{"compound": "rhombohedral sodium thallium indium fluoride (Na2TlInF6)", "space_group": "R3", "method": "PBEsol", "effective mass of electrons [mₑ]": 0.79}
{"compound": "orthorhombic TaVMn intermetallic", "space_group": "Imma", "method": "r2SCAN", "minimum optical phonon frequency ω_min at the Γ point (imaginary modes negative) [cm⁻¹]": 146.1}
{"compound": "tetragonal TiPtAl2 intermetallic", "space_group": "P4/mmm", "system": "with the lattice vectors of TiNiAl2", "method": "LDA", "DOS within ~0.2 eV of E_F [states/eV per atom]": 0.329, "mean Fermi velocity ⟨v_F⟩ [10⁵ m/s]": 4.039}
{"compound": "orthorhombic barium magnesium sulfide (BaMg2S3)", "space_group": "Immm", "method": "PET-OMAD-S (machine-learned potential)", "bulk modulus B [GPa]": 56}
{"compound": "TeS2", "space_group": "P-3m1", "method": "r2SCAN+D3(BJ)", "remark": "doubtful: two programs disagree under rev-vdW-DF2", "energy difference ΔE with respect to the C2 phase [meV/atom]": 41.42}
{"compound": "InAlPAs", "space_group": "R3m", "method": "r2SCAN+D3(BJ)-ATM", "V/N [A^3/atom]": 24.0}
{"compound": "tetragonal lanthanum yttrium scandium antimonide (La3YSc4Sb4)", "space_group": "I4mm", "method": "SevenNet-l3i5 (machine-learned potential)", "aggregate shear-wave velocity V_S [km s⁻¹]": 2.011, "Debye characteristic temperature from elastic data [K]": 220.7}
{"compound": "orthorhombic Sr2OIBr", "space_group": "Ima2", "method": "LDA", "remark": "doubtful: it includes the strain energy of another functional's geometry", "formation energy [eV per atom]": -2.61}
{"compound": "Ba2SrCl6", "space_group": "P-62m", "system": "+4.5% shear strain between [1-100] and [0001]", "method": "B3LYP", "calculated VBM–CBM gap [eV]": 6.04}
{"compound": "antiperovskite Mn3AgN", "space_group": "Pm-3m", "method": "AM05", "remark": "not the ground state", "DOS within ~0.2 eV of E_F [states/eV per atom]": 0.527, "electron spin polarization in an energy window around E_F [%]": -1.08, "maximum atom-resolved spin moment [μ_B]": 3.244, "experimental value": "ordered moment = 3.1 μB (for Mn, at 4.2 K)"}
{"compound": "Mg5SeTe4", "space_group": "I-4m2", "method": "PBEsol", "low-frequency dielectric constant": 7.9}
{"compound": "MoSSe", "space_group": "Cm", "system": "+2.25% biaxial strain in the (100) plane, other dimensions held", "method": "GW (G₀W₀@r2SCAN)", "calculated direct gap E_g,dir [eV]": 1.699}